Computed values

At the DFT (PBE) level, hexagonal Pb6SSe4Te [P-6m2, hexagonal] shows a density of 6.371 g/cm³, a ⟨dNN⟩ of 3.025 Å, a lattice constant a of 5.279 Å, a cell parameter along the c axis of 18.57 Å and an avg. NN distance at the Pb site (4 neighbors) of 3.045 Å.
According to DFT (PBE), tetragonal Al3Ga2Sb5 [I-4m2, tetragonal] has a density of 4.565 g/cm³, a ⟨dNN⟩ of 2.695 Å, a lattice constant a of 4.409 Å, a cell parameter along the c axis of 31.04 Å and an avg. NN distance at the Sb site (4 neighbors) of 2.696 Å.
According to DFT (PBE), NiS [P42/mmc] has a density of 4.708 g/cm³, a ⟨dNN⟩ of 2.203 Å, a lattice constant a of 3.333 Å, a cell parameter along the c axis of 5.764 Å and an avg. NN distance at the Ni site (4 neighbors) of 2.203 Å. When NiS (millerite, R3m) is measured, the density is 5.3 g/cm³.
According to DFT (PBEsol), MgTiN2 [P63/mmc] has a density of 4.289 g/cm³, a ⟨dNN⟩ of 2.115 Å, a lattice constant a of 2.952 Å, a cell parameter along the c axis of 10.28 Å and an avg. NN distance at the Mg site (6 neighbors) of 2.174 Å.
At the r2SCAN meta-GGA level, Ca2ZrRuO6 [P4/mmm] shows a density of 4.746 g/cm³, a ⟨dNN⟩ of 2.137 Å, a lattice constant a of 4.012 Å, a cell parameter along the c axis of 8.009 Å and an avg. NN distance at the Ca site (12 neighbors) of 2.836 Å.
According to DFT-LDA, face-centered cubic Pd has a density of 12.44 g/cm³, a ⟨dNN⟩ of 2.719 Å, a lattice constant a of 3.845 Å and an avg. NN distance at the Pd site (12 neighbors) of 2.719 Å. In the lab, it shows a density of 12.023 g/cm³ (296 K, annealed) and a = 3.89 Å (cubic).
At the DFT (PBEsol) level, rhombohedral Mg4HgS3Se2 [R3m, rhombohedral] shows a density of 3.743 g/cm³, a ⟨dNN⟩ of 2.486 Å, a lattice constant a of 4.108 Å, a cell parameter along the c axis of 50.25 Å and an avg. NN distance at the Mg site (4 neighbors) of 2.499 Å.
At the DFT (PBEsol) level, rhombohedral GaAs [R-3m, rhombohedral] shows a density of 5.217 g/cm³, a ⟨dNN⟩ of 2.456 Å, a lattice constant a of 4.005 Å, a cell parameter along the c axis of 19.89 Å and an avg. NN distance at the As site (4 neighbors) of 2.463 Å. In experiments on GaAs (F-43m), the density is 5.3161 g/cm³ (298 K, given as specific gravity).
According to r2SCAN meta-GGA, thortveitite-type Sc2Si2O7 has a density of 3.368 g/cm³, a ⟨dNN⟩ of 1.710 Å, a lattice constant a of 6.524 Å, a lattice parameter b of 8.520 Å, a cell parameter along the c axis of 4.694 Å and an interaxial angle β in the conventional cell of 102.7 deg. Experiment gives it a density of 3.3 g/cm³ (thortveitite) and a = 6.505, b = 8.501, c = 4.68 Å (295 K, powder X-ray diffraction, on the paper's own axes).
At the DFT (PBEsol) level, rhombohedral AlInO3 [R32, rhombohedral] shows a density of 5.951 g/cm³, a ⟨dNN⟩ of 1.973 Å, a lattice constant a of 5.192 Å, a cell parameter along the c axis of 13.61 Å and an avg. NN distance at the In site (6 neighbors) of 2.181 Å.
According to DFT (PBEsol), Ga4P3As [R-3m] has a density of 5.444 g/cm³, a ⟨dNN⟩ of 2.534 Å, a lattice constant a of 3.619 Å, a cell parameter along the c axis of 36.03 Å and an avg. NN distance at the Ga site (6 neighbors) of 2.575 Å.
According to DFT (PBE), PbSnO2 [R3m] has a density of 7.818 g/cm³, a ⟨dNN⟩ of 2.227 Å, a lattice constant a of 3.798 Å, a cell parameter along the c axis of 18.26 Å and an avg. NN distance at the Pb site (4 neighbors) of 2.623 Å.
According to DFT (PBEsol), cubic SnBaO3 [Pm-3m, cubic] has a density of 7.140 g/cm³, a ⟨dNN⟩ of 2.239 Å, a lattice constant a of 4.135 Å and an avg. NN distance at the Ba site (5 neighbors) of 2.924 Å. In experiments on it, the density is 7.238 g/cm³ and a = 4.115 Å (cubic perovskite).
According to DFT (PBEsol), SrTiB4C4 [P4/m] has a density of 3.880 g/cm³, a ⟨dNN⟩ of 1.738 Å, a lattice constant a of 5.329 Å, a cell parameter along the c axis of 3.418 Å and an avg. NN distance at the Ti site (16 neighbors) of 2.625 Å.
At the DFT (PBE) level, hexagonal ZnW6SiTe6 [P-6, hexagonal] shows a density of 9.711 g/cm³, a ⟨dNN⟩ of 2.839 Å, a lattice constant a of 9.180 Å, a cell parameter along the c axis of 4.597 Å and an avg. NN distance at the Te site (6 neighbors) of 3.029 Å.
At the DFT (PBEsol) level, orthorhombic Ti2SrSnO6 [Amm2, orthorhombic] shows a density of 5.445 g/cm³, a ⟨dNN⟩ of 1.979 Å, a lattice constant a of 7.758 Å, a lattice parameter b of 5.540 Å, a cell parameter along the c axis of 5.649 Å and an avg. NN distance at the Sn site (12 neighbors) of 2.812 Å.
At the r2SCAN meta-GGA level, MgZn3O4 [Cm] shows a density of 4.981 g/cm³, a ⟨dNN⟩ of 1.967 Å, a lattice constant a of 10.39 Å, a lattice parameter b of 6.493 Å, a cell parameter along the c axis of 5.621 Å and an interaxial angle β in the conventional cell of 90.08 deg.
At the DFT (PBE) level, orthorhombic NbHfSiO6 [Imm2, orthorhombic] shows a density of 7.347 g/cm³, a ⟨dNN⟩ of 1.989 Å, a lattice constant a of 3.649 Å, a lattice parameter b of 4.919 Å, a cell parameter along the c axis of 9.958 Å and an avg. NN distance at the Si site (8 neighbors) of 2.057 Å.
At the DFT (PBEsol) level, orthorhombic Hf2SnO6 [C222, orthorhombic] shows a density of 4.383 g/cm³, a ⟨dNN⟩ of 1.931 Å, a lattice constant a of 6.080 Å, a lattice parameter b of 10.63 Å, a cell parameter along the c axis of 6.703 Å and an avg. NN distance at the Sn site (4 neighbors) of 1.935 Å.
At the DFT (PBEsol) level, cubic Ca3SbN [Pm-3m, cubic] shows a density of 3.819 g/cm³, a ⟨dNN⟩ of 2.605 Å, a lattice constant a of 4.811 Å and an avg. NN distance at the Sb site (12 neighbors) of 3.402 Å. In experiments on it, a = 4.854 Å (cubic antiperovskite).
At the DFT (PBEsol) level, rhombohedral TiHfSe4 [R-3m, rhombohedral] shows a density of 7.538 g/cm³, a ⟨dNN⟩ of 2.598 Å, a lattice constant a of 4.865 Å, a cell parameter along the c axis of 17.48 Å and an average first-shell bond length around the Se site of 2.964 Å.
According to DFT (PBEsol), Sc3YGa2N6 [Cm] has a density of 4.620 g/cm³, a ⟨dNN⟩ of 2.018 Å, a lattice constant a of 11.71 Å, a lattice parameter b of 3.487 Å, a cell parameter along the c axis of 7.922 Å and an interaxial angle β in the conventional cell of 96.36 deg.
At the r2SCAN meta-GGA level, hexagonal AgZr2C [P63/mmc, hexagonal] shows a density of 7.213 g/cm³, a ⟨dNN⟩ of 2.490 Å, a lattice constant a of 3.296 Å, a cell parameter along the c axis of 14.80 Å and an avg. NN distance at the Ag site (12 neighbors) of 3.186 Å.
According to PBE+D3(BJ), Ta3RuS7Se [P3m1] has a density of 7.256 g/cm³, a ⟨dNN⟩ of 2.450 Å, a lattice constant a of 3.321 Å, a cell parameter along the c axis of 22.70 Å and an avg. NN distance at the Ru site (6 neighbors) of 2.371 Å.